compound; space group; system; expt.; method; remark; result
Ti3Ta2Co4Cu; P4mm; in the unit cell of Ti3Ta2Ru4Cu; -; RPBE; -; "D(E) averaged from about 0.2 eV below to about 0.2 eV above E_F 0.887 states/eV per atom; electron spin polarization in an energy window around E_F 40.87 %; largest on-site spin moment 1.316 μ_B"
MnSiF6; P4/mmm; on the lattice of MgSiF6; -; LDA; -; "D(E) averaged from about 0.2 eV below to about 0.2 eV above E_F 0.097 states/eV per atom; electron spin polarization in an energy window around E_F 32.53 %; largest on-site spin moment 4.429 μ_B"
Hf3CN2; P-3m1; -2% uniaxial strain along [0001]; -; optB88-vdW; -; D(E) averaged from about 0.2 eV below to about 0.2 eV above E_F 0.257 states/eV per atom
B2 NiAl; Pm-3m; -; -; LDA; -; "D(E) averaged from about 0.2 eV below to about 0.2 eV above E_F 0.395 states/eV per atom; mean magnitude of the group velocity on the Fermi surface 7.626 10⁵ m/s"
Ta4Ru2N3; C2/m; (001)-plane biaxial strain: +1.5%, cell clamped out of plane; -; GGA-PBEsol; -; "D(E) averaged from about 0.2 eV below to about 0.2 eV above E_F 0.597 states/eV per atom; strain energy 10.83 meV/atom; average of the two in-plane principal stresses (tension taken as positive) 9.210 GPa"
MoPd2NiGe2; P-4m2; (100) biaxial strain, ε = -1.6%; -; GGA-PBEsol; doubtful: the cells may differ in a second way, such as a distortion that only some of them made, so their differences needn't come from the stated change; "D(E) averaged from about 0.2 eV below to about 0.2 eV above E_F 0.989 states/eV per atom; strain energy 1.922 meV/atom"
AgBSi; P6_3/mmc; at p = 2.5 GPa; -; optB86b-vdW; -; D(E) averaged from about 0.2 eV below to about 0.2 eV above E_F 0.150 states/eV per atom
Ti6AlSb; P-6m2; at p = 7.5 GPa; -; rSCAN; -; D(E) averaged from about 0.2 eV below to about 0.2 eV above E_F 0.924 states/eV per atom
Ni3Hg2Ga; P4/mmm; under uniaxial strain of +1.5% in the [110] direction; -; GGA-PBEsol; -; D(E) averaged from about 0.2 eV below to about 0.2 eV above E_F 0.578 states/eV per atom
HfTiN; Cmmm; under uniaxial strain of -1.2% in the [010] direction; -; GGA-PBE; -; "D(E) averaged from about 0.2 eV below to about 0.2 eV above E_F 0.456 states/eV per atom; strain energy 2.219 meV/atom; σ_uniaxial (tensile > 0) -4.380 GPa"
WNbSe2Te2; P3m1; -; -; LDA; -; D(E) averaged from about 0.2 eV below to about 0.2 eV above E_F 0.566 states/eV per atom
tetrataenite (FeNi); -; -; FeNi (alloy, Fm-3m): ordered moment 2.6 μB (for Fe, neutron diffuse scattering); r²SCAN; -; "D(E) averaged from about 0.2 eV below to about 0.2 eV above E_F 0.600 states/eV per atom; mean magnitude of the group velocity on the Fermi surface 5.250 10⁵ m/s; electron spin polarization in an energy window around E_F -54.94 %; largest on-site spin moment 2.946 μ_B"